crystal, symmetry, case, functional, result, experiment
cubic Mn3GaN (manganese gallium nitride), Pm-3m, +0.5% biaxial strain in the (001) plane, PBE, "density of states within about 0.2 eV of the Fermi level 0.728 states/eV per atom; spin polarisation near the Fermi level -29.67 %; largest spin moment on one atom 1.049 μB; energy relative to the unstrained cell 0.863 meV/atom; mean in-plane stress, positive in tension 2.473 GPa", "unstrained Mn3GaN (cubic, Pm-3m): ordered moment 2.34 μB (for Mn, 4.2 K)"
tetragonal SmMn2Si2, I4/mmm, "-3% biaxial strain in the (001) plane, other dimensions held", PBEsol, "density of states within about 0.2 eV of the Fermi level 1.926 states/eV per atom; spin polarisation near the Fermi level 75.14 %; largest spin moment on one atom 5.316 μB; energy relative to the unstrained cell 22.91 meV/atom; mean in-plane stress, positive in tension -8.814 GPa", -
tetragonal HfTa2NbC4, I4/mmm, -, PBEsol, density of states within about 0.2 eV of the Fermi level 0.286 states/eV per atom, -
tetragonal HfSi2N3, I4/mmm, -, WC, density of states within about 0.2 eV of the Fermi level 0.442 states/eV per atom, -
Fe4Co3Ni, Cmmm, -1% biaxial strain in the (001) plane, LDA, "density of states within about 0.2 eV of the Fermi level 0.949 states/eV per atom; spin polarisation near the Fermi level -60.10 %; largest spin moment on one atom 2.615 μB; energy relative to the unstrained cell 2.834 meV/atom; mean in-plane stress, positive in tension -4.077 GPa", -
Hf, P6/mmm, -, r2SCAN, density of states within about 0.2 eV of the Fermi level 0.744 states/eV per atom, -
hexagonal PtCu, P63/mmc, -, r2SCAN, density of states within about 0.2 eV of the Fermi level 0.376 states/eV per atom; mean Fermi velocity 8.138 10⁵ m/s, -
orthorhombic Hf2Mo2CN, Cmmm, on the lattice of Ti2Mo2CN, PBE, density of states within about 0.2 eV of the Fermi level 0.582 states/eV per atom, -
hexagonal Nb4VN5, P-6m2, -1% biaxial strain in the (0001) plane, PBEsol, "density of states within about 0.2 eV of the Fermi level 0.132 states/eV per atom; energy relative to the unstrained cell 5.166 meV/atom; mean in-plane stress, positive in tension -7.889 GPa", -
half-Heusler NiMnSb, F-43m, -, PBE, density of states within about 0.2 eV of the Fermi level 0.254 states/eV per atom; mean Fermi velocity 7.875 10⁵ m/s; spin polarisation near the Fermi level 94.44 %; largest spin moment on one atom 3.687 μB, "ordered moment 3.85 μB (for Mn, XMCD sum rules)"
monoclinic Ni3Cu3Sn2, Pm, "-3% uniaxial strain along [100], other dimensions held", r2SCAN, "density of states within about 0.2 eV of the Fermi level 0.433 states/eV per atom; energy relative to the unstrained cell 8.386 meV/atom; uniaxial stress, positive in tension -7.262 GPa", -
NbSnS2Se2, -, 2D slab, PBE, density of states within about 0.2 eV of the Fermi level 0.414 states/eV per atom, -